DFT (r2SCAN) gives orthorhombic Nb2O5 [Pbam] a theoretical min. direct gap of 3.062 eV. In experiments on Nb2O5 (orthorhombic T-phase, Pbam), the band gap is 3.42 eV (powder, UV-vis spectroscopy). DFT (PBE) gives orthorhombic TiWO5 [Pmn21] (ε_[010] = +1%, uniaxial) a longest O–neighbour distance in the first coordination sphere of 2.008 Å and a mean transverse strain ε_trans of -0.167 %. SevenNet-0 (machine-learned potential) predicts that tetragonal Fe3Co3Mg2C2 [P4mm] (ε_[110] = +1%, uniaxial) has a V/N of 10.9 Å3/atom. DFT (PBE) predicts that tetragonal SrCaPbTiO6 [I-4] ((001)-plane biaxial strain: -0.75%) (remark: doubtful: it includes the strain energy of another functional's geometry) has an E(ε) − E(0) of 5.751 meV atom⁻¹. DFT (PBE) gives cubic LaAlO3 ((001)-plane biaxial strain: +2%) a volumetric mass density of 6.251 g/cm^3, a ⟨dNN⟩ of 2.070 Å, a shortest O–X distance (X in the first shell) of 1.879 Å, a longest O–neighbour distance in the first coordination sphere of 1.944 Å and a lattice strain perpendicular to the (001) planes of -1.426 %. When unstrained LaAlO3 (perovskite, R-3c) is measured, the density is 6.532 g/cm³ (from unit-cell volume). DFT (LDA) predicts that CsRb3I2Br2 [I4/mmm] (remark: doubtful) has a hole eff. mass (directional harmonic avg.) of 0.856 m₀. MACE-MPA-0 (machine-learned potential) predicts that tetragonal BaMgBiCl [P4/nmm] has a V/N of 37.1 Å3/atom. DFT (LDA) predicts that hexagonal diamond Si has an a of 3.810 Å, a unit cell dimension c of 6.302 Å, a volumetric mass density of 2.355 g/cm^3 and a ⟨dNN⟩ of 2.339 Å. Experimentally, it has a = 3.8, c = 6.28 Å (δ, hP4, metastable, decompressed from β-Si). Experimentally, Si (diamond, Fd-3m) has a density of 2.329 g/cm³ (300 K). revPBE gives rhombohedral ScInGa2O6 [R3] (R3 ordering, 100% unlike pairs) (remark: doubtful: it includes the strain energy of another functional's geometry) a total energy with respect to the R3 configuration with 25% unlike-atom pairs of 3.958 meV atom⁻¹. AM05 predicts that trigonal NbMoCN [P3m1] has a V/N of 10.5 Å3/atom. DFT (LDA) predicts that orthorhombic Li3AsO4 [Pnma] (with the lattice vectors of Li3PO4) (remark: doubtful) has a hole eff. mass (directional harmonic avg.) of 4.445 m₀. r²SCAN+rVV10 gives cubic CuCd [Pm-3m] a V/N of 15.5 Å3/atom. DFT (r2SCAN) gives cubic K2SiF6 [Fm-3m] (+2% biaxial strain in the (001) plane) (remark: without LO-TO splitting) a highest Γ-point phonon frequency of 743 cm-1. Measurements on unstrained K2SiF6 (cubic, Fm-3m) find a highest zone-centre phonon of 722 cm⁻¹ (powder, infrared and INS). rigid-ion Morse (force field) gives Sr2CaTi3O9 [Cmmm] a V/N of 11.8 Å3/atom. hybrid DFT (HSE06) gives Si3GeO8 [C2] a theoretical bandgap of 6.58 eV. hybrid DFT (HSE06) gives La2InGaO6 [R3] a theoretical min. direct gap of 5.396 eV. revPBE gives SrNiOS [Pmmm] a DOS near EF (about ±0.2 eV) of 0.729 states/eV per atom and an avg. Fermi velocity vF of 2.831 10⁵ m/s. DFT (PBE) predicts that hexagonal PdCo2RuGe2 [P-6m2] (under an applied pressure of 20 GPa) (remark: doubtful) has a net magnetization of 0.00 μB/atom. DFT (LDA) gives orthorhombic BaCu3O4 [Cmmm] ((001)-plane biaxial strain: +2%) an a of 5.528 Å, a unit-cell parameter b of 11.06 Å, a unit cell dimension c of 3.768 Å, a volumetric mass density of 5.648 g/cm^3, a ⟨dNN⟩ of 2.020 Å and a shortest O–X distance (X in the first shell) of 1.902 Å. Experiment gives BaCu3O4 (Cmmm) a = 5.54, b = 10.97, c = 3.94 Å (diffraction, on the paper's own axes). hybrid DFT (HSE06) predicts that a sheet of LuNbN2Br2 (on the lattice of ScNbN2Br2) has a theoretical min. direct gap of 1.704 eV. SevenNet-l3i5 (machine-learned potential) gives cubic CuCr4VS8 [F-43m] (remark: not the ground state) a frequency of the lowest Γ-point optical mode (negative values denote imaginary frequencies) of 112.2 cm-1. PBE+D3(BJ) gives orthorhombic W2MoReS8 [Pmm2] ((010)-plane biaxial strain: +0.75%) a V/N of 17.5 Å3/atom. PET-MAD-S 1.6 (machine-learned potential) gives cubic BaZrO3 [Pm-3m] (-1.2% uniaxial strain along [111]) an E(ε) − E(0) of 1.514 meV atom⁻¹ and a uniaxial stress (tension positive) of -2.711 GPa. r²SCAN+D3(BJ) gives bcc In a DOS near EF (about ±0.2 eV) of 0.432 states/eV per atom, an avg. Fermi velocity vF of 16.30 10⁵ m/s, a second-order elastic constant C11 of 39.65 GPa, a second-order elastic constant C12 of 46.72 GPa and a second-order elastic constant C44 of 9.04 GPa. rev-vdW-DF2 predicts that monoclinic AlP2N3 [C2/m] has an average nearest-neighbor distance at the 3-coordinate P site of 1.751 Å. DFT (PBEsol) predicts that InSbSe3 [R3m] (at 8 GPa) has a V/N of 21.9 Å3/atom. SevenNet-l3i5 (machine-learned potential) gives LiVF4 [I41md] (+3.6% biaxial strain in the (100) plane) an E(ε) − E(0) of 11.03 meV atom⁻¹ and an average in-plane stress (σxx + σyy)/2 (tensile > 0) of 3.915 GPa. optB88-vdW predicts that cubic ZrPtSi [F-43m] has an E_f of -1.01 eV atom⁻¹. DFT (PBEsol) gives rhombohedral Li2SnWO6 [R3] (remark: doubtful: it includes the strain energy of another functional's geometry) an E_f of -2.09 eV atom⁻¹. SevenNet-0 (machine-learned potential) predicts that monoclinic SnWO5 [Pm] ((001)-plane biaxial strain: -1.5%) has an E(ε) − E(0) of 6.386 meV atom⁻¹ and an average in-plane stress (σxx + σyy)/2 (tensile > 0) of -5.058 GPa. DFT (PBEsol) gives cubic NiCo2Se4 [Fd-3m] ((001)-plane biaxial strain: -3%) a volumetric mass density of 7.361 g/cm^3, a ⟨dNN⟩ of 2.256 Å, a shortest Ni–X distance (X in the first shell) of 2.233 Å, a longest Ni–neighbour distance in the first coordination sphere of 2.233 Å and a lattice strain perpendicular to the (001) planes of 2.862 %. r²SCAN+rVV10 predicts that rhombohedral GeSb2S4 [R3m] has a frequency of the lowest Γ-point optical mode (negative values denote imaginary frequencies) of 40.88 cm-1.